{"compound": "ordered YGa0.5Al0.5N2", "space_group": "No. 156", "method": "MACE-MPA-0 (machine-learned potential)", "mean atomic volume [Å3/atom]": 14.8}
{"compound": "NiCo2S4", "space_group": "No. 12", "method": "revPBE", "mean atomic volume [Å3/atom]": 14.7}
{"compound": "MgZn2Se3", "space_group": "No. 44", "system": "+1.5% uniaxial strain along [001]", "method": "WC", "mean atomic volume [Å3/atom]": 24.3}
{"compound": "PtCo7Ge7Si", "space_group": "No. 8", "system": "-1% biaxial strain in the (010) plane", "method": "r2SCAN+rVV10", "mean atomic volume [Å3/atom]": 12.9}
{"compound": "cadmoselite (CdSe)", "system": "+3% uniaxial strain along [11-20]", "method": "LDA", "mean atomic volume [Å3/atom]": 27.5, "measured": "unstrained CdSe (P63mc): volume = 28.05 Å³/atom (diffraction)"}
{"compound": "half-Heusler NbCoSn", "method": "GGA-PBEsol", "mean atomic volume [Å3/atom]": 17.0, "measured": "volume = 17.57 Å³/atom (diffraction)"}
{"compound": "TaMnCoAl", "space_group": "No. 216", "system": "+0.75% uniaxial strain along [110]", "method": "GGA-PBE", "mean atomic volume [Å3/atom]": 13.2}
{"compound": "Sc2O3", "space_group": "No. 160", "system": "+1.2% uniaxial strain along [11-20]", "method": "CHGNet 0.3.0 (machine-learned potential)", "mean atomic volume [Å3/atom]": 12.6, "measured": "unstrained Sc2O3 (Ia-3): volume = 11.80 Å³/atom (diffraction)"}